First-principles data

DFT-r2SCAN run on ordered Sn1.5Si1.5N4 (space group Pm), under biaxial strain of +1.2% in the (010) plane (remark: doubtful) finished: hole mass (harmonic mean over directions) = 1.983 m_e
HSE06@PBE run on Bi5SbSe4Te5 (space group Cm), under biaxial strain of -1.2% in the (001) plane finished: calculated band gap = 0.4 eV
PBE0 run on ordered W0.5Mo0.5Se2 (space group Pmmn), uniaxial ε_[001] = -4.5%, ε⊥ = 0 finished: calculated smallest direct gap = 2.182 eV; vs experimental value: unstrained W0.5Mo0.5Se2 (alloy, P63/mmc): smallest direct gap = 1.6 eV (80 K, reflectance)
DFT-r2SCAN run on Nb3AsP2 (space group C2), under biaxial strain of +1.6% in the (001) plane finished: volume = 17 Å³ per atom
DFT-PBE run on Cd2HgSe3 (space group I-4m2) finished: volume = 30 Å³ per atom
DFT-PBEsol run on Al2GaAs3 (space group Imm2) finished: hole mass (harmonic mean over directions) = 0.184 m_e
DFT-PBEsol run on Sr2PbSnO6 (space group P4/mmm) finished: density = 6.942 g/cm³, mean distance to the nearest neighbour = 2.218 Å, lattice constant a = 4.147 Å, lattice constant c = 8.306 Å, mean distance from the Pb site to its 6 nearest neighbours = 2.096 Å
rVV10 run on hexagonal GST-147 (space group P-3m1), under biaxial strain of -0.8% in the (0001) plane finished: lowest optical phonon at the zone centre (negative if imaginary) = 12.26 cm⁻¹
DFT-PBE run on TiGeO4 (space group Cmmm), under biaxial strain of +0.5% in the (010) plane finished: volume = 10 Å³ per atom
PBE+D3(BJ) run on KCu3O2 (space group R-3m) finished: electron effective mass = 1.36 electron masses
DFT-PBEsol run on Zr4Ru2N (space group Fd-3m), at 4 GPa finished: volume = 16 Å³ per atom
rev-vdW-DF2 run on SnGeBi2Te5 (space group R3m), -2.4% biaxial strain in the (0001) plane finished: lattice constant a = 4.247 Å, lattice constant c = 55.72 Å, density = 7.139 g/cm³, mean distance to the nearest neighbour = 3.010 Å, shortest distance from Te to its first shell of neighbours = 2.849 Å, longest distance from Te to its first shell of neighbours = 3.285 Å
DFT-PBEsol run on L12 Pd3Au, under biaxial strain of -1% in the (110) plane (remark: doubtful) finished: mean Fermi velocity = 2.581 10⁵ m/s
PET-OMAD-S (machine-learned potential) run on HgZnSiTe4 (space group I-4) finished: formation energy = -0.1 eV per atom
DFT-PBE run on BAl3PSbAs2 (space group Amm2) finished: density = 3.763 g/cm³, mean distance to the nearest neighbour = 2.277 Å, lattice constant a = 3.927 Å, lattice constant b = 7.886 Å, lattice constant c = 11.24 Å, mean distance from the B site to its 4 nearest neighbours = 2.253 Å
DFT (LDA) run on cadmium metastannate (CdSnO3) (space group C2/m), under biaxial strain of +1% in the (010) plane finished: calculated band gap = 0.4 eV; vs experimental value: unstrained CdSnO3 (Pnma): optical gap = 3.0 eV (at an unstated temperature)
DFT-r2SCAN run on WMoTe4, sheet, +1% uniaxial strain along a shortest lattice vector finished: ionization energy = 4.8 eV
GW (G0W0@PBE) run on Zn2TeSe (space group P-4m2), +1% biaxial strain in the (100) plane finished: calculated band gap = 1.5 eV; vs experimental value: unstrained ZnSe0.5Te0.5 (alloy, F-43m): band gap = 2.3 eV
SevenNet-0 (machine-learned potential) run on Ru2Co3Ag5 (space group P-6m2) finished: volume = 15 Å³ per atom
DFT-PBEsol run on GeBiSbTe4, freestanding sheet (remark: doubtful: it includes the strain energy of another functional's geometry) finished: formation energy = -0.1 eV per atom
DFT (LDA) run on AgCuSn2 (space group Pnnm) finished: density of states within about 0.2 eV of the Fermi level = 0.350 states/eV per atom
DFT-PBE run on ZrSi2O6 (space group C2) finished: formation energy = -3.0 eV per atom
DFT-PBE run on Ir2Pd4Ge2Si (space group Pm) finished: density of states within about 0.2 eV of the Fermi level = 0.413 states/eV per atom
MS2 run on gallium telluride (GaTe), freestanding sheet, lattice parameters set to GaSe values finished: electron affinity = 3.6 eV
DFT (LDA) run on CdSnSb2 (space group R3m), +1.5% uniaxial deformation along [1-100] finished: volume = 34 Å³ per atom
DFT-PBE run on NbTi3Si2Ge2 (space group Pm), +3% biaxial (001) strain at constant perpendicular cell length finished: mean distance to the nearest neighbour = 2.636 Å, shortest distance from Ge to its first shell of neighbours = 2.680 Å, longest distance from Ge to its first shell of neighbours = 3.046 Å
DFT-PBE run on BaLaBi2Sb2 (space group Cm) finished: formation energy = -0.6 eV per atom
DFT-PBEsol run on Cu5Cl3Br2 (space group Immm) finished: density = 5.753 g/cm³, mean distance to the nearest neighbour = 2.515 Å, lattice constant a = 3.630 Å, lattice constant b = 5.155 Å, lattice constant c = 18.01 Å, mean distance from the Cu site to its 6 nearest neighbours = 2.565 Å
DFT-PBE run on double perovskite LiLa2RuO6, -1.5% uniaxial deformation along [010] (remark: not the ground state) finished: lattice constant a = 5.584 Å, lattice constant b = 5.692 Å, lattice constant c = 9.667 Å, density = 6.373 g/cm³, mean distance to the nearest neighbour = 2.070 Å, shortest distance from Ru to its first shell of neighbours = 1.967 Å; vs experimental value: LiLa2RuO6 (P21/c): a = 5.556, b = 5.598 Å (powder, 300 K, neutron diffraction, on the paper's own axes)
PET-OMat-S (machine-learned potential) run on Co2PCl (space group P3m1) finished: shear modulus (Hill average) = 16.01 GPa, Young's modulus (Hill average) = 45.06 GPa, elastic constant C11 = 92.51 GPa, elastic constant C12 = 49.31 GPa, elastic constant C13 = 72.71 GPa, elastic constant C33 = 237.8 GPa
DFT (LDA) run on HfTiO4 (space group Pc) finished: volume = 10 Å³ per atom
DFT-PBEsol run on zirconium oxysulfide (ZrOS) (space group P-4m2), pressurized to 15 GPa finished: density = 5.246 g/cm³, mean distance to the nearest neighbour = 2.248 Å, shortest distance from Zr to its first shell of neighbours = 2.180 Å, longest distance from Zr to its first shell of neighbours = 2.315 Å, change in volume = -22.37 %; vs experimental value: ZrOS (cubic, P213) at ambient pressure: density = 4.87 g/cm³